Band gap, by material and method

### alpha-Co2Si
| source | value | notes |
|---|---|---|
| experiment | 0 eV | metallic, no gap |
| DFT-PBEsol | 0.00 eV | calculated |
| DFT-PBE | 0.00 eV | calculated |
| DFT-r2SCAN | 0.00 eV | calculated |

### BiCu (P63/mmc)
| source | value | notes |
|---|---|---|
| experiment | 0 eV | NiAs type, a metal, no gap |
| DFT-PBEsol | 0.00 eV | calculated |
| DFT (LDA) | 0.00 eV | calculated |
| DFT-r2SCAN | 0.00 eV | calculated |

### fcc Pd
| source | value | notes |
|---|---|---|
| experiment | 0 eV | a metal, no gap |
| DFT-PBE | 0.00 eV | calculated |
| DFT-PBEsol | 0.00 eV | calculated |
| DFT-HSE06 | 0.00 eV | calculated |

### B6P (R-3m)
| source | value | notes |
|---|---|---|
| experiment | 3.3 eV | 300 K, indirect |
| experiment | 3.35 eV | - |
| DFT-PBEsol | 2.39 eV | calculated |
| DFT-PBE | 2.48 eV | calculated |
| DFT-HSE06 | 3.22 eV | calculated |

### ilmenite-type NaBiO3
| source | value | notes |
|---|---|---|
| experiment | 2.6 eV | - |
| experiment | 2.53 eV | - |
| experiment | 2.62 eV | - |
| mBJ | 2.58 eV | calculated |
| DFT-r2SCAN | 1.72 eV | calculated |
| DFT-HSE06 | 2.67 eV | calculated |

### Co3B (Pnma)
| source | value | notes |
|---|---|---|
| experiment | 0 eV | a metal, no gap |
| DFT-r2SCAN | 0.00 eV | calculated |
| DFT-PBE | 0.00 eV | calculated |
| DFT-PBEsol | 0.00 eV | calculated |

### CsCl-type CsI
| source | value | notes |
|---|---|---|
| experiment | 6.1 eV | CsCl type, mostly low-temperature values |
| experiment | 6.3 eV | B2 (CsCl-type) |
| experiment | 6.4 eV | host lattice of activated phosphor |
| experiment | 5.88 eV | optical gap, 9 K, three-photon spectroscopy |
| GW (G0W0@PBEsol) | 5.64 eV | calculated |
| GW (G0W0@LDA) | 5.48 eV | calculated |
| PBE0 | 5.40 eV | calculated |

### Li2SnS3 (C2/c)
| source | value | notes |
|---|---|---|
| experiment | 2.38 eV | - |
| DFT-HSE06 | 2.30 eV | calculated |
| an optimally tuned hybrid with spin-orbit coupling | 2.75 eV | calculated |
| DFT-r2SCAN | 1.81 eV | calculated |

### stannite-type Cu2CdSnSe4
| source | value | notes |
|---|---|---|
| experiment | 0.89 eV | tetragonal |
| experiment | 0.96 eV | tetragonal |
| experiment | 0.94 eV | stannite, 300 K, direct, average or recommended value |
| experiment | 0.9 eV | - |
| DFT-HSE06 | 0.62 eV | calculated |
| DFT-PBE | 0.00 eV | calculated |
| DFT-PBEsol | 0.00 eV | calculated |

### In4SnSe4 (Pa-3)
| source | value | notes |
|---|---|---|
| experiment | 1.6 eV | powder, diffuse reflectance UV-visible spectroscopy |
| BEEF-vdW | 0.73 eV | calculated |
| DFT-HSE06 | 1.72 eV | calculated |
| DFT (LDA) | 0.92 eV | calculated |

### Y3Rh2 (I4/mcm)
| source | value | notes |
|---|---|---|
| experiment | 0 eV | a metal, no gap |
| DFT-r2SCAN | 0.00 eV | calculated |

### RhSbAs (P21/c)
| source | value | notes |
|---|---|---|
| experiment | 0.4 eV | ceramic, 300 to 500 K, thermal gap, approximate, resistivity vs temperature |
| DFT-r2SCAN | 0.41 eV | calculated |
| evGW0 | 0.84 eV | calculated |
| DFT-HSE06 | 0.59 eV | calculated |

### Nb2PdSe5 (C2/m)
| source | value | notes |
|---|---|---|
| experiment | 0 eV | a metal, no gap |
| DFT-HSE06 | 0.00 eV | calculated |
| DFT-r2SCAN | 0.00 eV | calculated |
| r2SCAN+rVV10 | 0.00 eV | calculated |

### Ni2FeSe4 (C2/m)
| source | value | notes |
|---|---|---|
| experiment | 0 eV | metallic, no gap |
| DFT-HSE06 | 0.00 eV | calculated |
| DFT-r2SCAN | 0.00 eV | calculated |
| WC | 0.00 eV | calculated |

### Ag2In2GeS6 (Cc)
| source | value | notes |
|---|---|---|
| experiment | 1.96 eV | monoclinic |
| experiment | 2.3 eV | monoclinic |
| experiment | 2.0 eV | optical gap, single crystal, 200 K |
| DFT-HSE06 | 2.07 eV | calculated |
| DFT-r2SCAN | 1.38 eV | calculated |
| DFT (LDA) | 0.58 eV | calculated |

### LaNi9Si4 (I4/mcm)
| source | value | notes |
|---|---|---|
| experiment | 0 eV | a metal, no gap |
| DFT-r2SCAN | 0.00 eV | calculated |
| DFT-PBEsol | 0.00 eV | calculated |